DFT (r2SCAN) run on NiPd2AlSi2 (nickel palladium aluminum silicide) (space group Pnma, no. 62) finished: compression modulus = 160 GPa
DFT (r2SCAN) run on intermetallic V3Ni4Pt2 (space group Immm, no. 71) finished: compression modulus = 246 GPa
DFT (r2SCAN) run on UHf3C4 (uranium hafnium carbide) (space group Cmmm, no. 65) finished: compression modulus = 231 GPa
r2SCAN+rVV10 run on Sr8O7 (strontium oxide) (space group P4/mmm, no. 123) finished: compression modulus = 78 GPa
DFT (r2SCAN) run on ZrTiC2 (zirconium titanium carbide) (space group R-3m, no. 166) finished: compression modulus = 242 GPa
DFT (r2SCAN) run on MnMoNbZr3Ge3 (space group P2_12_12_1, no. 19) finished: compression modulus = 146 GPa
DFT (r2SCAN) run on intermetallic Nb5Au2 (space group I4/mmm, no. 139) finished: compression modulus = 182 GPa
DFT (r2SCAN) run on intermetallic W9FeAl (space group R3m, no. 160) finished: compression modulus = 271 GPa
DFT (PBEsol) run on Sn2BiTe (tin bismuth telluride) (space group R-3m, no. 166) finished: compression modulus = 51 GPa
DFT (r2SCAN) run on Ba8Hf3Ta4O24 (barium hafnium tantalum oxide) (space group Cmmm, no. 65) finished: compression modulus = 144 GPa
DFT (r2SCAN) run on Nd3ZnAlO7 (neodymium zinc aluminum oxide) (space group P6_3, no. 173) finished: compression modulus = 134 GPa
r2SCAN+rVV10 run on NbZrSr2Rb4O7N (space group Pc, no. 7) finished: compression modulus = 74 GPa
DFT (r2SCAN) run on PtGaSe (platinum gallium selenide) (space group P2_1/c, no. 14) finished: compression modulus = 120 GPa
r2SCAN+rVV10 run on SrBi2O4 (strontium bismuth oxide) (space group C2/m, no. 12) finished: compression modulus = 31 GPa
r2SCAN+U run on MnCaGeO4 (space group P2_1/c, no. 14) finished: compression modulus = 107 GPa
r2SCAN+rVV10 run on Hf6Na2P3Te6 (space group P-31m, no. 162) finished: compression modulus = 51 GPa
DFT (PBEsol) run on polar Dion–Jacobson phase Nb2NdCsO7 finished: compression modulus = 71 GPa
DFT (r2SCAN) run on PbCd2O4 (lead cadmium oxide) (space group Pbam, no. 55) finished: compression modulus = 137 GPa
DFT (r2SCAN) run on ScGeS3 (space group R-3, no. 148) finished: compression modulus = 27 GPa
DFT (r2SCAN) run on TcO5P (space group P4/n, no. 85) finished: compression modulus = 38 GPa
DFT (r2SCAN) run on Ga5V4O16(AsO4)·H2O (space group P1) finished: compression modulus = 14 GPa
r2SCAN+rVV10 run on trigonal Mg3As2 finished: compression modulus = 60 GPa
r2SCAN+rVV10 run on Mo8Be2Li5Si14N32 (space group P-3m1, no. 164) finished: compression modulus = 145 GPa
DFT (r2SCAN) run on ZrSrB2S6 (space group R-3, no. 148) finished: compression modulus = 55 GPa
r2SCAN+U+rVV10 run on NiGa2O4 (nickel gallium oxide) (space group Imma, no. 74) finished: compression modulus = 197 GPa
r2SCAN+rVV10 run on Pb2Sc5Zr2N6 (lead scandium zirconium nitride) (space group P6_3/mmc, no. 194) finished: compression modulus = 132 GPa
r2SCAN+U run on FeWO4 (iron tungsten oxide) (space group P-1, no. 2) finished: compression modulus = 151 GPa [experimental value: FeWO4 (P2/c): bulk modulus 136 GPa (powder, high-pressure XRD to 20 GPa)]
r2SCAN+rVV10 run on (COS)(CO2)7 (space group P21) finished: compression modulus = 11 GPa
r2SCAN+rVV10 run on KDySe2 (potassium dysprosium selenide) (space group R-3m, no. 166) finished: compression modulus = 43 GPa
DFT (r2SCAN) run on SbO5As (space group P2_12_12_1, no. 19) finished: compression modulus = 67 GPa
DFT (r2SCAN) run on intermetallic Hf6NiPd (space group Pm-3, no. 200) finished: compression modulus = 130 GPa
DFT (r2SCAN) run on intermetallic BaMg2Pt3 (space group P6/mmm, no. 191) finished: compression modulus = 98 GPa